Simulation summary

[MACE-MPA-0 (machine-learned potential)] Pd3Au2CuSn2 [Pmm2, orthorhombic]: lowest optical phonon at the zone centre (negative if imaginary) = 45.42 cm⁻¹
[SevenNet-l3i5 (machine-learned potential)] KLaZr2O6 [I-42m, tetragonal]: lowest optical phonon at the zone centre (negative if imaginary) = -105.5 cm⁻¹
[PET-MAD-S 1.6 (machine-learned potential)] CsRbBiTlCl6 [F-43m, cubic]: lowest optical phonon at the zone centre (negative if imaginary) = -61.47 cm⁻¹
[GGA-PBE] CaCuV4O12 [P-1, triclinic], (001)-plane biaxial strain: +1.5%, cell clamped out of plane: magnetic moment = 0.06 μB/atom
[GGA-PBEsol] InGa3O6 [R3, rhombohedral], +0.75% uniaxial strain parallel to [0001]: mean transverse strain = -0.176 %
[GGA-PBEsol] Ga3Al2InSb6 [Cm, monoclinic], +0.8% uniaxial strain parallel to [100]: volume = 23.6 Å³/atom
[PET-OMAD-S (machine-learned potential)] Sc2YAlN4 [P4/mmm]: shear modulus (Hill average) = 142.9 GPa, Young's modulus (Hill average) = 340.6 GPa, elastic constant C11 = 384.0 GPa, elastic constant C12 = 62.16 GPa, elastic constant C13 = 92.80 GPa, elastic constant C33 = 397.7 GPa
[PBE+D4] rock-salt SrO [Fm-3m, cubic]: volume = 17.6 Å³/atom [measured: volume = 17.18 Å³/atom (diffraction)]
[LDA] rock-salt AgF [Fm-3m]: mean Fermi velocity = 2.225 10⁵ m/s
[GFN1-xTB (tight binding)] PdNi3Si4 [Pm, monoclinic], +1% uniaxial strain parallel to [001] (remark: doubtful: it relaxed to a cell whose proportions differ from the given one's by over 8%): energy relative to the unstrained cell = 0.395 meV/atom, uniaxial stress, positive in tension = 0.713 GPa
[PET-OMAD-S (machine-learned potential)] AuCu3Sn4 [P2/m]: volume = 19.3 Å³/atom
[GGA-PBE] Ni2GaBi [Pmn21, orthorhombic], -0.75% uniaxial strain parallel to [001]: volume = 16.3 Å³/atom